MoSn<sub>15</sub>Ge<sub>16</sub>Si<sub>31</sub>N [P1, triclinic]
functional: HSE06
calculated energy band gap: 0.32 eV

KMnS<sub>2</sub> [C2/c, monoclinic]
functional: r2SCAN
calculated energy band gap: 0.71 eV

ZrTa8S [P4/nmm]
functional: r2SCAN
calculated energy band gap: 0.00 eV

Tl<sub>2</sub>ReTc<sub>3</sub>O<sub>16</sub> [P-1, triclinic]
functional: HSE06
calculated energy band gap: 2.84 eV

LiCoC4O4 [P-43m]
functional: HSE06
calculated energy band gap: 5.40 eV

potassium bismuthate [R-3, rhombohedral]
functional: HSE06
calculated energy band gap: 2.66 eV
observed: KBiO3 (phase not stated): band gap = 2.04 eV

Sr<sub>3</sub>Mg<sub>3</sub>Te<sub>2</sub>O<sub>12</sub> [Ia-3d, cubic]
functional: HSE06
calculated energy band gap: 4.86 eV

germanium monoselenide [Cc, monoclinic]
functional: HSE06
calculated energy band gap: 0.97 eV
observed: GeSe (orthorhombic, Pnma): band gap = 1.16 eV

Ba<sub>23</sub>Pb(BO<sub>3</sub>)<sub>8</sub>P<sub>8</sub> [P3m1, trigonal]
functional: HSE06
calculated energy band gap: 2.33 eV

Ag₂CuTaTe₄ [P4̄2m]
functional: DD-r2SCANH with spin-orbit coupling
calculated energy band gap: 1.97 eV

Ga<sub>16</sub>Ge<sub>15</sub>As<sub>8</sub>Te<sub>8</sub> [P3m1, trigonal]
functional: r2SCAN
calculated energy band gap: 0.00 eV

Ir<sub>3</sub>Si<sub>5</sub> [P2<sub>1</sub>/c, monoclinic]
functional: HSE06
calculated energy band gap: 1.50 eV
observed: band gap = 1.2 eV (monoclinic, 300 K)

barium orthotitanate [P2<sub>1</sub>/c, monoclinic]
functional: G0W0 with spin-orbit coupling
calculated energy band gap: 6.41 eV

Mg<sub>2</sub>HfSn<sub>3</sub>I<sub>14</sub> [P1, triclinic]
functional: HSE06
calculated energy band gap: 2.44 eV

zinc-blende AlAs [F-43m]
functional: r2SCAN+rVV10
calculated energy band gap: 1.75 eV
observed: band gap = 2.16 eV

KNbTeO6 [Ima2]
functional: r2SCAN
calculated energy band gap: 3.14 eV

ScIn(BO<sub>3</sub>)<sub>2</sub> [R-3, rhombohedral]
functional: HSE06
calculated energy band gap: 5.98 eV

ditellurium pentoxide [P2<sub>1</sub>, monoclinic]
functional: HSE06
calculated energy band gap: 3.21 eV

KLaO<sub>2</sub> [R-3m, rhombohedral]
functional: HSE06
calculated energy band gap: 5.22 eV

HfZr<sub>2</sub>O<sub>6</sub> [P2<sub>1</sub>/c, monoclinic]
functional: HSE06
calculated energy band gap: 5.39 eV

Li4Zn2AlSbS8 [C2]
functional: r2SCAN+rVV10
calculated energy band gap: 1.85 eV

MgHfS2 [P63/mmc]
functional: DD-RSH-CAM with spin-orbit coupling
calculated energy band gap: 0.64 eV

CaBi<sub>2</sub>Te<sub>4</sub> [R-3m, rhombohedral], no spin
functional: r2SCAN+rVV10
calculated energy band gap: 1.04 eV

zinc-blende CdSe [F-43m]
functional: r2SCAN
calculated energy band gap: 1.02 eV
observed: band gap = 1.7 eV (sphalerite, 300 K, direct)

PtHf7V8W4O48 [P1]
functional: r2SCAN
calculated energy band gap: 2.42 eV

zinc nitride [C2/m, monoclinic]
functional: HSE06
calculated energy band gap: 0.50 eV
observed: Zn3N2 (Ia-3): optical gap = 1.52 eV (film, direct transition assumed, optical absorption)

MoGa<sub>2</sub> [Fddd, orthorhombic]
functional: PBE0
calculated energy band gap: 0.00 eV

AlPS [Pnma, orthorhombic]
functional: r2SCAN
calculated energy band gap: 1.18 eV

AuAlSe<sub>2</sub> [C2, monoclinic]
functional: r2SCAN
calculated energy band gap: 2.29 eV

Li<sub>3</sub>Mg<sub>2</sub>Ni<sub>2</sub> [R-3m, rhombohedral]
functional: r2SCAN
calculated energy band gap: 0.00 eV

magnesium silicon arsenide [Pna2<sub>1</sub>, orthorhombic]
functional: HSE06
calculated energy band gap: 2.08 eV
observed: MgSiAs2 (I-42d): band gap = 1.83 eV

WRe<sub>2</sub>N [P-6m2, hexagonal]
functional: r2SCAN
calculated energy band gap: 0.00 eV